DFT results

sX-LDA predicts that Na2H2ClF3 (Pm) has a theoretical VBM–CBM gap of 5.52 eV. r²SCAN predicts that the vanadium niobium carbide VNbC2 (I4_1/amd) has a V/N of 10.2 Å³/atom. HSE06+D3 gives GeO2 (Ibam) (at 6 GPa) a V/N of 11.9 Å³/atom. Measurements on GeO2 (P42/mnm) at ambient pressure find a volume of 9.22 Å³/atom (diffraction). PBEsol+U predicts that 3R-YCuO2 (remark: without LO-TO splitting) has a maximum zone-center phonon frequency (no LO-TO splitting) of 655 cm-1.